| Crystal | Space group | System | Method | Calculated direct band gap [eV] | experiment |
|---|---|---|---|---|---|
| BeCd4Se2Te3 | Cm | +2% uniaxial strain along [001] | revTPSS | 0.762 | - |
| GeSnO4 | P-4m2 | on the lattice of HfSnO4 | GLLB-SC | 1.004 | - |
| orthorhombic ZrO2 | Pca21 | +2.25% [001] uniaxial strain | LDA | 3.764 | unstrained ZrO2 (monoclinic, P21/c): smallest direct gap = 5.3 eV (electron energy loss spectroscopy) |
| orthorhombic AlB3N4 | Pmm2 | under an applied pressure of 2 GPa | HSE06@PBE | 4.063 | - |